Calculated properties

Cs2SnBrI5 in I4mm, +2.4% biaxial strain in the (001) plane | PET-MAD-S 1.6 (machine-learned potential) | volume per atom: 44.6 A^3/atom
tungsten titanium oxide WTiO4 in Pnc2 | DFT-PBEsol | volume per atom: 10.7 A^3/atom
intermetallic V3Pb in P6_3/mmc | DFT (r2SCAN) | volume per atom: 16.1 A^3/atom [experiment: V3Pb (Pm-3n): volume 15.04 Å³/atom (diffraction)]
strontium zirconium titanium oxide Sr2ZrTiO6 in Amm2, at 4 GPa | DFT-PBEsol | volume per atom: 12.8 A^3/atom
Sn2GeSi in R3m | rev-vdW-DF2 | volume per atom: 28.6 A^3/atom
intermetallic SmPtGa3 in I-4m2 | DFT-PBEsol (remark: not the ground state) | volume per atom: 18.6 A^3/atom
zinc germanium nitride (ZnGeN2) in P-6m2 | rev-vdW-DF2 | volume per atom: 13.0 A^3/atom [experiment: ZnGeN2 (Pna21): volume 11.40 Å³/atom (diffraction)]
magnesium zinc oxide MgZnO2 in I4_1/amd | PBEsol+D3 | volume per atom: 9.4 A^3/atom
lead bismuth tantalum oxide Pb2BiTaO6 in I4/m | DFT-PBEsol | volume per atom: 15.0 A^3/atom
indium silver oxide InAgO in P4/mmm | DFT (r2SCAN) | volume per atom: 17.4 A^3/atom
zirconium hafnium titanium oxide Zr2HfTiO8 in P1 | SevenNet-l3i5 (machine-learned potential) | volume per atom: 11.7 A^3/atom
hafnium zirconium nitride HfZr5N6 in P-6m2, +1.2% biaxial strain in the (11-20) plane | DFT-PBE | volume per atom: 12.3 A^3/atom
SiGe in Cm, +2% biaxial strain in the (001) plane | CHGNet 0.3.0 (machine-learned potential) | volume per atom: 22.4 A^3/atom
Pt2SiGe in Pmc2_1 | DFT-PBE | volume per atom: 16.2 A^3/atom
Mo3VS2Te6 in Pmm2 | DFT (LDA) | volume per atom: 22.8 A^3/atom
tantalum niobium nitride TaNb4N5 in R-3m, at 4 GPa | r2SCAN+rVV10 | volume per atom: 10.8 A^3/atom
cesium scandium chromium fluoride CsSc2CrF10 in Pmma | PBE+U | volume per atom: 15.0 A^3/atom
Hf2SSe2Te in P3m1 | PBE+D3(BJ) | volume per atom: 24.6 A^3/atom
orthorhombic tridymite (silicon dioxide) in C222_1, -0.75% biaxial strain in the (001) plane | MACE-MPA-0 (machine-learned potential) | volume per atom: 15.6 A^3/atom [experiment: unstrained SiO2 (C2221): volume 15.08 Å³/atom (diffraction)]
SrCaSn2O6 in Fm-3m, at 5 GPa | PET-MAD-S 1.6 (machine-learned potential) | volume per atom: 12.8 A^3/atom
CuAu-ordered GaAlN2 in P-4m2 | MACE-MPA-0+D3(BJ) (machine-learned potential) | volume per atom: 10.9 A^3/atom
LiSc2Ga2 in P4/mbm | DFT-PBE | volume per atom: 19.5 A^3/atom
intermetallic MnFe2Co in Pmmm, -2.25% uniaxial strain along [100] | DFT-PBE | volume per atom: 11.3 A^3/atom
potassium magnesium telluride K6MgTe4 in P6_3mc | PET-MAD-S 1.6 (machine-learned potential) | volume per atom: 40.2 A^3/atom
intermetallic FeCoPtNi in Pmmm, +2.4% biaxial strain in the (010) plane | PET-OMat-S (machine-learned potential) | volume per atom: 12.6 A^3/atom
In2AlAsSb2 in Imm2, at 4.5 GPa | PBE+D4 | volume per atom: 28.5 A^3/atom
BaPbTi2O6 in Amm2, -0.75% biaxial strain in the (001) plane | DFT-PBE | volume per atom: 13.0 A^3/atom
gallium aluminum arsenide Ga2AlAs3 in Imm2 | GFN1-xTB (tight binding) | volume per atom: 23.2 A^3/atom
rock-salt MgS in Fm-3m | DFT (r2SCAN) | volume per atom: 17.6 A^3/atom [experiment: volume 17.61 Å³/atom (diffraction)]
indium gallium aluminum oxide InGaAl2O6 in R3 | MACE-MPA-0 (machine-learned potential) | volume per atom: 10.0 A^3/atom
In4NPAs2 in Cm, +1% biaxial strain in the (001) plane | PET-MAD-S 1.6 (machine-learned potential) | volume per atom: 24.2 A^3/atom
Cs4SnPI3 in P-6m2, +0.5% uniaxial strain along [0001] | DFT-PBE | volume per atom: 58.6 A^3/atom